Simulation summary

Compound, Symmetry, Case, Theory, Mean atomic volume [Å³ per atom], measured
KHgSbS₃, "P2₁/c, No. 14", -, r2SCAN+rVV10, 27.1, KHgSbS3 (C2/c): volume 26.51 Å³/atom (diffraction)
cryolite-type Na₃GaF₆, -, -, r²SCAN, 12.1, -
vacancy-ordered double perovskite Rb2PtBr6, Fm-3m, -, r2SCAN+rVV10, 30.8, -
CsLiMoO₄, "I-4, No. 82", -, r²SCAN, 20.5, -
Sc2Pt2Hg, Pmma, no spin, r2SCAN+rVV10, 18.6, -
PrNiH₂, "Cmcm, No. 63", -, r²SCAN, 12.9, -
CaCuAs, "P6₃/mmc, No. 194", -, r²SCAN, 19.8, -
LuNi3Ru3P4, Pm, -, GGA-PBEsol, 12.7, -